Calculated properties

1. V3W3Sb2 in R32: r2SCAN meta-GGA density 12.54 g cm⁻³, mean nearest-neighbor separation 2.564 Å, a-axis length 7.093 Å, c 8.643 Å, average of the 14 shortest interatomic distances from the W site 2.910 Å
2. Ge$_3$Sn$_4$C$_5$ in P3m1: r2SCAN meta-GGA density 6.355 g cm⁻³, mean nearest-neighbor separation 2.079 Å, a-axis length 3.172 Å, c 22.57 Å, average distance from the Sn site to its first coordination shell 2.538 Å
3. GaSCl in P21/m: HSE06+D3 density 2.953 g cm⁻³, mean nearest-neighbor separation 2.183 Å, a-axis length 5.583 Å, unit-cell edge length b 3.663 Å, c 7.547 Å, lattice parameter β (conventional cell) 90.48 degrees
4. GeSi$_2$ in P6$_2$22: r2SCAN meta-GGA density 4.397 g cm⁻³, mean nearest-neighbor separation 2.685 Å, a-axis length 4.904 Å, c 7.008 Å, average of the 10 shortest interatomic distances from the Ge site 2.802 Å
5. Zn$_2$Rh$_3$Lu$_3$Mg in Amm2: r2SCAN meta-GGA density 9.874 g cm⁻³, mean nearest-neighbor separation 2.686 Å, a-axis length 3.847 Å, unit-cell edge length b 12.26 Å, c 7.053 Å, average of the 11 shortest interatomic distances from the Lu site 3.025 Å
6. CdAg$_2$GeSe$_2$Te$_2$ in P1: DFT (PBEsol) density 5.883 g cm⁻³, mean nearest-neighbor separation 2.548 Å, a-axis length 7.438 Å, unit-cell edge length b 7.543 Å, c 8.663 Å, average of the 3 shortest interatomic distances from the Cd site 2.705 Å
7. Hf2InP in P63/mmc: r2SCAN meta-GGA density 10.19 g cm⁻³, mean nearest-neighbor separation 2.655 Å, a-axis length 3.547 Å, c 15.04 Å, average of the 6 shortest interatomic distances from the P site 2.512 Å
8. La2NAs in P4/mmm: r2SCAN meta-GGA density 6.170 g cm⁻³, mean nearest-neighbor separation 2.908 Å, a-axis length 4.112 Å, c 5.838 Å, average of the 6 shortest interatomic distances from the N site 2.911 Å
9. RhNi7 in Fm-3m, -1.6% biaxial strain in the (001) plane: DFT (PBEsol) density 9.935 g cm⁻³, mean nearest-neighbor separation 2.448 Å, d$_{min}$(Rh–first shell) 2.448 Å, maximum first-shell bond length around rhodium 2.491 Å, (001) out-of-plane strain 1.856 %
10. Ti3CoS6 in R-3: DFT (PBEsol) density 4.205 g cm⁻³, mean nearest-neighbor separation 2.315 Å, a-axis length 5.726 Å, c 16.48 Å, average of the 6 shortest interatomic distances from the Co site 2.280 Å
11. SrLiSeF in P4/nmm: DFT (PBEsol) density 4.295 g cm⁻³, mean nearest-neighbor separation 2.507 Å, a-axis length 4.071 Å, c 8.982 Å, average of the 4 shortest interatomic distances from the Li site 2.549 Å
12. Co$_5$MgBaP$_2$ in P4/mmm: DFT (PBEsol) density 6.444 g cm⁻³, mean nearest-neighbor separation 2.367 Å, a-axis length 3.859 Å, average distance from the Co site to its first coordination shell 2.434 Å
13. C$_{24}$H$_{15}$PF$_6$O$_8$S$_8$ in P$\bar{1}$: rVV10 density 1.994 g cm⁻³, mean nearest-neighbor separation 1.328 Å, a-axis length 7.130 Å, unit-cell edge length b 9.981 Å, c 10.77 Å, average of the 6 shortest interatomic distances from the P site 1.647 Å [experiment: a = 7.248, b = 10.268, c = 10.859 Å (270 K, synchrotron X-ray diffraction, on the paper's own axes)]
14. InNaGeS$_4$ in I$\bar{4}$: DFT (PBEsol) density 3.065 g cm⁻³, mean nearest-neighbor separation 2.333 Å, a-axis length 6.345 Å, c 9.117 Å, average of the 4 shortest interatomic distances from the Na site 2.746 Å
15. ZnPb$_3$Se$_2$Te$_2$ in Pmm2: r2SCAN meta-GGA (remark: doubtful: two programs disagree under PBEsol) density 7.327 g cm⁻³
16. Sc2AgMg in Cmcm: r2SCAN meta-GGA density 4.317 g cm⁻³, mean nearest-neighbor separation 2.940 Å, a-axis length 6.968 Å, unit-cell edge length b 10.04 Å, c 4.882 Å, average of the 14 shortest interatomic distances from the Mg site 3.218 Å